Simulation summary

## TiTaGe in I4/mmm
HSE06 results
atomic volume: 16.9 Å³/atom

## LiAg in R-3m
r2SCAN+D3(BJ)-ATM+SOC results
atomic volume: 15.8 Å³/atom
measured: LiAg (Pm-3m): volume = 15.90 Å³/atom (diffraction)

## Sb2ScAlO6 in R3m
HSE06+BSE results
n at 589 nm including e–h interaction: 2.344

## S in Cmme, at 2 GPa
HSE06+D3 results
atomic volume: 22.2 Å³/atom
measured: S (Fddd) at ambient pressure: volume = 25.76 Å³/atom (298 K, diffraction)

## Ti2AlCu in P4/mmm
HSE06 results
remark: doubtful: a missing or small moment may come from starting with too little spin, or none
mean density of states in a window of roughly ±0.2 eV centred on E_F: 0.921 states/eV per atom
mean carrier speed at the Fermi energy: 3.179 10⁵ m/s

## Ba3LaO4 in C2/m, -4.5% biaxial strain in the (001) plane, other dimensions held
PBEsol results
lowest zone-center optical phonon frequency (negative if imaginary): 88.56 1/cm

## GeHfO3 in R3m
HSE06 results
calculated E_g^dir: 4.775 eV

## TiAg3S4 in P-43m
PBEsol results
compression modulus: 31 GPa

## Ti3MoN4 in P-6m2
r2SCAN results
ρ_ph(300 K) in the ab plane: 49.90 μΩ-cm
e-ph resistivity at 300 K (I ∥ c): 47.70 μΩ-cm
λ_e-ph: 0.499
electron mean free path at 300 K: 3.616 nm

## K2CuI in Cmcm
SG4 results
atomic volume: 39.2 Å³/atom

## Sn2Pb3Si3 in Cmm2, +0.5% biaxial strain in the (001) plane
PBEsol+D3(BJ) results
mean density of states in a window of roughly ±0.2 eV centred on E_F: 0.167 states/eV per atom

## ScZrSi2As2 in P4mm
PET-MAD-S 1.6 (machine-learned potential) results
atomic volume: 18.3 Å³/atom

## Mg3Rh2CuIn3 in P-62m
PET-OMat-S (machine-learned potential) results
remark: without LO-TO splitting
ω_max(Γ): 265 1/cm

## RbBaHgSb in F-43m
r2SCAN results
heat of formation: -0.78 eV per atom

## K2HgSnSe4 in I-42m, -1.5% biaxial strain in the (001) plane
HSE06 results
atomic volume: 28.8 Å³/atom
measured: unstrained K2HgSnSe4 (I-42m): volume = 28.27 Å³/atom (diffraction)

## LiCoNiGe in F-43m
r2SCAN results
atomic volume: 10.8 Å³/atom

## NbIr in Cmmm
r2SCAN results
atomic volume: 15.9 Å³/atom
measured: NbIr (P4/mmm): volume = 15.67 Å³/atom (diffraction)

## CsRbLi2Te2 in P4mm
HSE06 results
compression modulus: 17 GPa

## Li2AgSn in Fm-3m, on the lattice of Rh2AgSn
SCAN results
mean density of states in a window of roughly ±0.2 eV centred on E_F: 0.257 states/eV per atom
mean carrier speed at the Fermi energy: 11.69 10⁵ m/s

## Ni2PtPd in P4/mmm
r2SCAN results
mean density of states in a window of roughly ±0.2 eV centred on E_F: 1.146 states/eV per atom
mean carrier speed at the Fermi energy: 3.232 10⁵ m/s
spin polarization P close to the Fermi level: -70.01 %
largest single-site spin moment (m_max): 0.943 μ_B

## AuTlI3Br in Cc
r2SCAN+rVV10 results
calculated density: 6.336 g cm⁻³
mean distance to the closest neighbouring atom: 2.720 angstrom
lattice parameter along the a axis: 9.672 angstrom
lattice parameter b: 13.79 angstrom
cell length c: 7.979 angstrom
cell angle beta (conventional cell): 121.9 deg

## Sc2ZnAl3 in R-3m, +1.5% biaxial strain in the (0001) plane, other dimensions held
PET-OMat-S (machine-learned potential) results
lowest zone-center optical phonon frequency (negative if imaginary): 103.8 1/cm

## AlSiCN in P3m1, +2.4% biaxial strain in the (0001) plane
r2SCAN50 results
calculated E_g^dir: 7.860 eV

## YFBr2 in P63/mmc
LDA (VWN) results
calculated band gap: 3.67 eV

## CsKPbF6 in P312
r2SCAN results
atomic volume: 23.7 Å³/atom

## BaHgSbH in P4/nmm
r2SCAN results
mean density of states in a window of roughly ±0.2 eV centred on E_F: 0.176 states/eV per atom

## VAu2 in I4/mmm
HSE06 results
remark: not the ground state
mean density of states in a window of roughly ±0.2 eV centred on E_F: 0.334 states/eV per atom
spin polarization P close to the Fermi level: -16.74 %
largest single-site spin moment (m_max): 2.530 μ_B

## BaTeF6 in C2/m
SevenNet-l3i5 (machine-learned potential) results
heat of formation: -2.79 eV per atom

## Pb2GaNbO6 in I4/m
HSE06+BSE results
n at 589 nm including e–h interaction: 2.732

## Rb3AgMg4Sb4 in I4mm
PBEsol results
heat of formation: -0.43 eV per atom

## CsVOBr3Cl in P1
r2SCAN+rVV10 results
lowest zone-center optical phonon frequency (negative if imaginary): 54.09 1/cm

## ordered Mg0.25Zn0.75Te in P-4m2
HSE06 results
atomic volume: 30.2 Å³/atom